First-principles data

* tetragonal Li$_{4}$Na$_{2}$HgPb (P4/mmm, no. 123), under biaxial strain of +0.8% in the (001) plane: BLYP DOS within ~0.2 eV of E$_{F}$ 0.436 states/eV per atom, total energy per atom referenced to zero strain 0.305 meV per atom, direction-averaged in-plane stress σ$_{ip}$ (positive for tension) 0.351 GPa
* cubic tricopper nitride (Pm$\bar{3}$m, no. 221), uniaxial strain ∥ [001]: -2.4%: AM05 (remark: without LO-TO splitting) highest phonon wavenumber at q = 0 (without LO–TO splitting) 783 cm^-1; vs observed: Cu3N (cubic anti-ReO3, Pm-3m): highest zone-centre phonon = 629.1 cm⁻¹ (film, FTIR reflectivity and transmissivity)
* monoclinic selenium disulphide (C2, no. 5), under biaxial strain of -1% in the (010) plane: r²SCAN+rVV10 total energy per atom referenced to zero strain 1.057 meV per atom, direction-averaged in-plane stress σ$_{ip}$ (positive for tension) -0.669 GPa
* tetragonal InAlP$_{2}$ (P$\bar{4}$m2, no. 115), uniaxial strain ∥ [001]: +0.8%: DFT-PBEsol lowest zone-center optical phonon frequency (negative if imaginary) 96.90 cm^-1, mean clamped-ion dielectric constant 9.556
* NaBi2 (Fd-3m): DFT-r2SCAN V/N 34.4 Å³/atom
* monoclinic Mo$_{2}$CoS$_{4}$ (C2/m, no. 12): DFT-PBEsol DOS within ~0.2 eV of E$_{F}$ 0.521 states/eV per atom
* trigonal Cd$_{4}$Hg$_{2}$SeS$_{5}$ (P3m1, no. 156): MACE-MPA-0+D3(BJ) (machine-learned potential) V/N 26.2 Å³/atom
* hexagonal HfTaN$_{2}$ (P$\bar{6}$m2, no. 187): SCAN DOS within ~0.2 eV of E$_{F}$ 0.313 states/eV per atom, average band velocity magnitude at E$_{F}$ 5.057 10⁵ m/s
* Hg5SeTe4 (R3m): DFT-PBEsol ρ$_{calc}$ 7.876 g/cm3, mean nearest-neighbour distance 2.774 Å, lattice parameter a 4.564 Å, unit-cell parameter c 55.84 Å, mean distance d$_{avg}$ of the 4 nearest atoms from the Hg site 2.795 Å
* tetragonal hafnium zirconate (I$\bar{4}$m2, no. 119), +3% shear, axes [110] and [001]: DFT-PBEsol ε(0) 14.5; vs observed: Hf0.5Zr0.5O2 (alloy, mixed orthorhombic/tetragonal): static permittivity = 36 (298 K, 10 nm ALD film, oxygen-rich (10 s ozone dose), 1 kHz, zero bias, small-signal capacitance)
* wurtzite boron nitride, uniaxial strain ∥ [0001]: -3%: DFT (LDA) avg. transverse strain ε$_{T}$ 0.196 %
* tetragonal HfWO$_{4}$ (P4/mmm, no. 123), under biaxial strain of +3% in the (110) plane: PET-MAD-S 1.6 (machine-learned potential) V/N 10.8 Å³/atom
* wurtzite magnesium telluride: rSCAN computed band-gap energy 3.00 eV; vs observed: band gap = 3.49 eV (β, wurtzite, direct)
* Ga3P2As (Imm2): GFN1-xTB (tight binding) Hill-averaged shear modulus G$_{H}$ 35.71 GPa, VRH Young's modulus 90.51 GPa, ν$_{H}$ 0.267, empirically estimated Vickers hardness 5.392 GPa, speed of sound (longitudinal, polycrystalline) 5.188 km s⁻¹, polycrystalline transverse sound velocity 2.923 km s⁻¹
* Zr2CS MAX phase (P63/mmc): LAK DOS within ~0.2 eV of E$_{F}$ 0.210 states/eV per atom
* tetragonal Li$_{4}$SrSe$_{2}$I$_{2}$ (P4/mmm, no. 123), uniaxial strain ∥ [110]: -2%: DFT-PBE direction-averaged hole mass m$_{h}$ (harmonic mean) 0.695 mₑ
* 1T-TiSSe: rev-vdW-DF2 V/N 20.2 Å³/atom
* tetragonal BVO$_{4}$ (I$\bar{4}$, no. 82): DFT-PBE V/N 15.4 Å³/atom
* rhombohedral InAlNSb (R3m, no. 160): PET-MAD-S 1.6 (machine-learned potential) formation enthalpy -0.10 eV/atom
* cubic BaSrHfTaO$_{6}$ (F$\bar{4}$3m, no. 216): MACE-MPA-0 (machine-learned potential) lowest zone-center optical phonon frequency (negative if imaginary) -56.23 cm^-1
* Ru4GeSi3 (R3): DFT-PBE formation enthalpy -0.52 eV/atom
* InScO3 (P63/mmc), +1% biaxial strain in the (0001) plane, other dimensions held: DFT-PBEsol computed band-gap energy 2.22 eV
* Sc2LuAlO6 (P-6m2): LAK (remark: doubtful) direction-averaged hole mass m$_{h}$ (harmonic mean) 1.216 mₑ
* tetragonal Cd$_{2}$SSe (P4/mmm, no. 123), under biaxial strain of -1% in the (001) plane: WC (remark: doubtful) DOS within ~0.2 eV of E$_{F}$ 0.109 states/eV per atom
* rhombohedral MgCdZn$_{4}$S$_{6}$ (R3m, no. 160): PET-OMat-S (machine-learned potential) formation enthalpy -0.87 eV/atom
* Bi, sheet: DFT-r2SCAN (remark: doubtful: the k-points may have missed a band edge, or a crossing of bands) computed band-gap energy 0.71 eV
* C15 CaAl2 (Fd-3m): PET-MAD-S 1.6 (machine-learned potential) V/N 21.3 Å³/atom; vs observed: volume = 21.49 Å³/atom (diffraction)
* monoclinic TiMo$_{2}$NiSi$_{4}$ (Pm, no. 6), uniaxial strain ∥ [100]: -1%: r²SCAN+rVV10 DOS within ~0.2 eV of E$_{F}$ 0.449 states/eV per atom
* B1 cerium monoantimonide: DFT (LDA) average band velocity magnitude at E$_{F}$ 0.458 10⁵ m/s, max. atomic spin moment m$_{s}$ 1.097 μB; vs observed: ordered moment = 2 μB (magnetically ordered phases, for Ce, quoted from earlier experiments)
* rock-salt caesium fluoride: GW (G0W0 from PBE) computed band-gap energy 8.22 eV; vs observed: band gap = 10.0 eV
* rhombohedral GeSn$_{4}$ (R$\bar{3}$m, no. 166): GFN1-xTB (tight binding) elastic stiffness constant C$_{44}$ 17.00 GPa
* orthorhombic LiCuFeO$_{2}$ (Pnma, no. 62): PBE+U magnetic moment 0.00 μ_B/atom